Computed values

Cd4Mg2SeSTe4 (Cm) by DFT (LDA) => volume 30.4 Å³ per atom
AgLaPt (P4/nmm), on the lattice of MgLaPt by DFT-PBEsol => density of states within about 0.2 eV of the Fermi level 0.451 states/eV per atom, Drude plasma energy (mean over directions) 4.281 eV, Drude plasma energy (in the basal plane) 4.355 eV, Drude plasma energy (along c) 4.127 eV, resistivity times mean free path, ρλ (mean over directions) 16.91 10⁻¹⁶ Ω m², resistivity times mean free path, ρλ (in the basal plane) 17.34 10⁻¹⁶ Ω m²
TlHSiF6 (P1) by DFT (LDA) (remark: doubtful: it includes the strain energy of another functional's geometry) => energy of formation -2.65 eV per atom
AlLuLa2S6 (R3) by MACE-MPA-0 (machine-learned potential) => elastic constant C44 29.73 GPa, Poisson's ratio (Hill average) 0.320, longitudinal speed of sound in a polycrystal 4.449 km/s, transverse speed of sound in a polycrystal 2.291 km/s, elastic Debye temperature 267.0 K
CuLuSi (P6_3mc), under biaxial strain of +3% in the (0001) plane by PET-OMat-S (machine-learned potential) => volume 17.7 Å³ per atom [lab value: unstrained CuLuSi (P63/mmc): volume 17.33 Å³/atom (diffraction)]
Cd2Ag2I3Cl3 (Cm) by DFT-r2SCAN => mean electronic relative permittivity 4.246, long-wavelength refractive index (mean over directions) 2.061
Ta (Im-3m) by DFT-r2SCAN => volume 18.0 Å³ per atom [lab value: volume 18.01 Å³/atom (diffraction)]
ScTiFe4 (F-43m) by DFT-HSE06 (remark: doubtful) => calculated band gap 0.00 eV
HfIr2B2 (I4/mmm) by DFT-HSE06 => lowest optical phonon at the zone centre (negative if imaginary) 110.9 cm⁻¹
Rh3Zn (P63/mmc) by DFT-HSE06 => density of states within about 0.2 eV of the Fermi level 0.561 states/eV per atom
Ga3CuAs2Te2 (P-4m2), under biaxial strain of +0.5% in the (110) plane by DFT-PBEsol => volume 24.8 Å³ per atom
H4FeO2Br2 (C2/m) by DFT-r2SCAN (remark: doubtful: the run may have ended in a false, metastable or unconverged electronic or spin state; without LO-TO splitting) => top optical phonon 3615 cm⁻¹
ZrTa2N3 (P-62c) by DFT-r2SCAN => density of states within about 0.4 eV of the Fermi level 0.235 states/eV per atom
PtNi8La2Si (Immm) by DFT-r2SCAN (remark: without LO-TO splitting) => top optical phonon 356 cm⁻¹
Pb2Li2S3 (C2/m) by DFT-r2SCAN => volume 23.1 Å³ per atom
ZnMg2Pd9 (P-3m1) by DFT-HSE06 => calculated band gap 0.00 eV
CuS (Pmmn) by r²SCAN+D3(BJ) => density 4.711 g/cm³, mean distance to the nearest neighbour 2.280 Å, lattice constant a 3.742 Å, lattice constant b 3.746 Å, lattice constant c 4.809 Å, mean distance from the S site to its 4 nearest neighbours 2.280 Å [lab value: CuS (P63/mmc): density 4.6 g/cm³ (288 to 298 K)]
CuFeN (P4/nmm) by DFT-HSE06 => lowest optical phonon at the zone centre (negative if imaginary) 84.17 cm⁻¹
Al3GaRh4 (P4/mmm) by MACE-MPA-0 (machine-learned potential) => energy of formation -1.01 eV per atom
In4GeS3 (I4/mmm) by DFT-r2SCAN (remark: without LO-TO splitting) => top optical phonon 213 cm⁻¹
InZnTi4O2 (P-6m2) by r²SCAN+D3(BJ)-ATM+SOC => density of states within about 0.2 eV of the Fermi level 0.662 states/eV per atom
AsNO (P3_2), using the PNO cell parameters by DFT-PBEsol => lowest optical phonon at the zone centre (negative if imaginary) 134.9 cm⁻¹, mean electronic relative permittivity 4.856, long-wavelength refractive index (mean over directions) 2.204, birefringence (extraordinary less ordinary index) 0.060
Ti2GeAsTe2 (P-4m2) by r²SCAN+D3(BJ) => volume 21.2 Å³ per atom
HfSeTe (C2/m) by DFT-HSE06 (remark: doubtful: it includes the strain energy of another functional's geometry) => energy of formation -1.26 eV per atom
CdMgO2 (R3m), at p = 4 GPa by DFT-r2SCAN => lattice constant a 3.324 Å, lattice constant c 16.91 Å, density 5.194 g/cm³, mean distance to the nearest neighbour 2.000 Å, shortest distance from Mg to its first shell of neighbours 1.923 Å, longest distance from Mg to its first shell of neighbours 2.004 Å
ScCoC2 (Amm2) by OFR2 => volume 10.4 Å³ per atom
Sr2Zn2GeSn (P-6m2) by AM05+SOC (remark: doubtful: it includes the strain energy of another functional's geometry) => energy of formation -0.49 eV per atom
Be5MgS2Te4 (P3m1), +3% uniaxial deformation along [0001] by CHGNet 0.3.0+D3(BJ) (machine-learned potential) => volume 20.6 Å³ per atom
Cu2CdMg3 (P4/mmm) by DFT-HSE06 (remark: doubtful: it relaxed to a cell whose proportions differ from the given one's by over 8%) => volume 17.6 Å³ per atom
TaAlRu4 (F-43m) by mBEEF => density of states within about 0.2 eV of the Fermi level 1.030 states/eV per atom
Mn3Si (Fm-3m), -1.2% uniaxial deformation along [001] by DFT-r2SCAN (remark: doubtful) => lowest optical phonon at the zone centre (negative if imaginary) 279.3 cm⁻¹
Tl2PdF6 (Fm-3m), -2.25% uniaxial deformation along [110] by DFT-r2SCAN => lowest optical phonon at the zone centre (negative if imaginary) 43.61 cm⁻¹, mean electronic relative permittivity 2.999, long-wavelength refractive index (mean over directions) 1.732